1. Ag2TeS2Se(0 1 0) surface (Cmc21), 4.2 Å thick layer: PET-OMAD-S (machine-learned potential) surface energy σ 0.12 J/m²
2. Zr2S3Se (C2/m), sheet, 1L: LDA valence band maximum below the vacuum level 6.23 eV; vs experiment: ZrS1.5Se0.5 (alloy, P-3m1): ionisation energy = 6.74 eV ((001) face, photoemission threshold)
3. chalcopyrite ZnGeP2 (I-42d), Pd substituting for Zn, 1 in 8: r2SCAN+SOC (remark: doubtful) energy of substitution 1.07 eV
4. Ta4GeSi(1 0 1) surface (P4/mcc), 3.9 Å thick layer: r²SCAN WF 4.24 eV